Calculated properties

Task: estimate the HISS result for Ba5Ca in P4/mmm.
Answer: average volume per atom 64 Å³ per atom

Task: estimate the rev-vdW-DF2 result for tetragonal KAlS2 in I-42d, No. 122.
Answer: formation enthalpy -1.4 eV per atom

Q: What does DFT-PBEsol give for hexagonal CuS in P63mc, No. 186 (biaxial ε_∥ = -1.2%, (0001) plane)?
A: The lowest optical phonon frequency at Γ (imaginary shown as negative) is 26.25 cm⁻¹.

Task: estimate the PET-OMAD-S (machine-learned potential) result for cubic BaY2O4 in Fd-3m, No. 227 (biaxial ε_∥ = +1.5%, (110) plane).
Answer: strain energy 2.874 meV/atom and mean in-plane stress (negative in compression) 2.187 GPa

Task: estimate the DFT-PBEsol result for rhombohedral SrCaF2 in R-3m, No. 166.
Answer: lowest optical phonon frequency at Γ (imaginary shown as negative) 114.5 cm⁻¹

Q: What does DFT-PBEsol give for rhombohedral NaAlSbH in R3m, No. 160?
A: The formation enthalpy is -0.2 eV per atom.

Task: estimate the SCAN result for alpha-BeO (biaxial ε_∥ = +1.5%, (11-20) plane).
Answer: average volume per atom 7 Å³ per atom
In experiments on unstrained BeO (P63mc), the volume is 6.90 Å³/atom (diffraction).

Q: What does GFN1-xTB (tight binding) give for InGa4PAs4 in R3m (at 3 GPa)?
A: The average volume per atom is 23 Å³ per atom.

Q: What does r²SCAN-L give for tetragonal Ru4RhAl5 in P4/mmm, No. 123?
A: The average volume per atom is 13 Å³ per atom.

Task: estimate the DFT-r2SCAN result for TiTe in P-6m2.
Answer: Debye temperature from elastic wave velocities 360.0 K

Q: What does DFT-PBEsol give for tetragonal KBaSb in P4/nmm, No. 129 (remark: without LO-TO splitting)?
A: The ω_max(Γ) is 118 cm⁻¹.

Q: What does AM05 give for La3Ge in Pm-3m?
A: The average volume per atom is 28 Å³ per atom.